DFT results

With DFT-r2SCAN, we obtain for Ba2 Cu2 Sn1 (C2/c, no. 15) a volume per atom of 27.9 Å3/atom.

Calculations on Au1 Bi1 Ni1 (F-43m, no. 216) with DFT-r2SCAN yield a volume per atom of 19.8 Å3/atom.

Calculations on Ni1 Ru1 Ti1 Zn1 (Pmmm, no. 47) with DFT-r2SCAN yield a volume per atom of 13.0 Å3/atom.

With DFT-r2SCAN, we obtain for Au1 Cr1 Pd14 (P4/mmm, no. 123) a volume per atom of 15.1 Å3/atom.

Calculations on Al1 Si1 Ta6 (Pm-3, no. 200) with DFT-r2SCAN yield a volume per atom of 17.0 Å3/atom.

Calculations on Al5 Nb1 Zr6 (P2/m, no. 10) with DFT-r2SCAN yield a volume per atom of 19.5 Å3/atom.

Calculations on K2MnCr2Se6 (C2/m) with r2SCAN+rVV10 yield a volume per atom of 24.5 Å3/atom.

Calculations on Co3 P2 Sm1 (Pmmn, no. 59) with DFT-r2SCAN yield a volume per atom of 13.3 Å3/atom.

With r2SCAN+rVV10, we obtain for Au1 Ba1 P1 (Cmcm, no. 63) a volume per atom of 27.2 Å3/atom.

With DFT-r2SCAN, we obtain for Al2 Ta1 V1 (P4/mmm, no. 123) a volume per atom of 15.4 Å3/atom.

Calculations on Al1 C1 Ge1 Sc2 (P4/mmm, no. 123) with DFT-r2SCAN yield a volume per atom of 15.9 Å3/atom.

Calculations on C₁₄H₃₄N₄O₄ (P-1, no. 2) with r2SCAN+rVV10 yield a volume per atom of 7.5 Å3/atom.

With r2SCAN+U, we obtain for Rb2CeCrO4 (P-3m1) a volume per atom of 16.0 Å3/atom.

With r2SCAN+U+rVV10, we obtain for Br8 Cr1 K3 Na3 (C2/m, no. 12) a volume per atom of 30.9 Å3/atom.

Calculations on Ir6In5B2 (P-62m) with DFT-r2SCAN yield a volume per atom of 16.6 Å3/atom.

Calculations on Ga1 Hf1 Se1 (P4/nmm, no. 129) with DFT-r2SCAN yield a volume per atom of 18.9 Å3/atom.

Calculations on B2 Cu2 Rh5 Si1 (P4/mbm, no. 127) with DFT-r2SCAN yield a volume per atom of 11.8 Å3/atom.

With r2SCAN+U, we obtain for Li4Y3VO8 (C2) a volume per atom of 11.7 Å3/atom.

Calculations on C2 S1 Sb1 Zr4 (P-6m2, no. 187) with DFT-r2SCAN yield a volume per atom of 16.8 Å3/atom.

With DFT-r2SCAN, we obtain for Cu1 Hg1 O4 Pd1 (Imma, no. 74) a volume per atom of 12.3 Å3/atom.

With DFT-r2SCAN, we obtain for As2 Cu1 Pd1 Sr1 (P4/nmm, no. 129) a volume per atom of 19.2 Å3/atom.

With r2SCAN+rVV10, we obtain for Rb2TaBr5Cl (I4mm) a volume per atom of 31.5 Å3/atom.

With DFT-r2SCAN, we obtain for ordered SrZn₂In₀.₅Ga₁.₅ (P-4m2, no. 115) a volume per atom of 21.0 Å3/atom.

With DFT-r2SCAN, we obtain for Pt3 Si1 Sr1 (C2/m, no. 12) a volume per atom of 18.4 Å3/atom.

With DFT-r2SCAN, we obtain for Y6P5S (C2/m) a volume per atom of 22.6 Å3/atom.

With r2SCAN+U+rVV10, we obtain for Cl8 Ni1 Tl2 (C2/m, no. 12) a volume per atom of 25.5 Å3/atom.

Calculations on CoCO₃ (cobalt carbonate) (Pnma, no. 62) with r2SCAN+U yield a volume per atom of 9.7 Å3/atom. As measured, CoCO3 (R-3c) has a volume of 9.39 Å³/atom (diffraction).

Calculations on Y2MgPd3 (P-3m1) with DFT-r2SCAN yield a volume per atom of 19.8 Å3/atom.

With DFT-r2SCAN, we obtain for Co4 Ti1 Zn1 (F-43m, no. 216) a volume per atom of 12.2 Å3/atom.

Calculations on RbLiZnSe2 (I-4m2) with DFT-r2SCAN yield a volume per atom of 24.4 Å3/atom.

With DFT-r2SCAN, we obtain for Cd6 Ge1 O8 (Fm-3m, no. 225) a volume per atom of 13.2 Å3/atom.

With r2SCAN+U+rVV10, we obtain for Cl6 Fe2 Mn1 (Ibam, no. 72) a volume per atom of 22.1 Å3/atom.